{"compound": "Mo4Se3Te5", "space_group": "Pm", "system": "ε_biax = -3% in the (001) plane", "method": "HSE06@PBE", "computed band gap [eV]": 1.12}
{"compound": "Ga5AlAs6", "space_group": "Cm", "method": "HSE06@PBE", "computed band gap [eV]": 1.33}
{"compound": "lithium formate monohydrate (LiCH3O3)", "system": "ε_biax = -1.5% in the (001) plane", "method": "HSE06@PBE", "computed band gap [eV]": 7.19}
{"compound": "B2 LuAu", "space_group": "Pm-3m", "system": "ε_biax = +1% in the (001) plane", "method": "DFT-LDA", "computed band gap [eV]": 0.00, "measured": "unstrained LuAu (CsCl type, Pm-3m): band gap = 0 eV (a metal, no gap)"}
{"compound": "Tl2ClI", "space_group": "R-3m", "method": "HSE06@PBE", "computed band gap [eV]": 2.16}
{"compound": "SnC", "space_group": "P63mc", "method": "r2SCAN meta-GGA", "computed band gap [eV]": 1.14}
{"compound": "InAlZnO4", "space_group": "R3m", "method": "HSE06 hybrid DFT", "computed band gap [eV]": 3.59}
{"compound": "Sc2YInN4", "space_group": "Pmm2", "method": "PW91", "computed band gap [eV]": 0.78}
{"compound": "PdAu2In3", "space_group": "P3m1", "system": "on the lattice of NiAu2In3", "method": "r2SCAN meta-GGA", "computed band gap [eV]": 0.00}
{"compound": "Cd3ZnTe4", "space_group": "Cm", "system": "ε_biax = -3% in the (001) plane", "method": "r2SCAN meta-GGA", "computed band gap [eV]": 1.20}
{"compound": "MgZnO2", "space_group": "Cmmm", "system": "started as Cmmm (form 1)", "method": "DFT (PBE)", "computed band gap [eV]": 1.99, "measured": "MgZnO2 (alloy, P63mc): band gap = 4.5 eV (film)"}
{"compound": "barium cuprate", "space_group": "Cmcm", "method": "r2SCAN meta-GGA", "computed band gap [eV]": 0.00}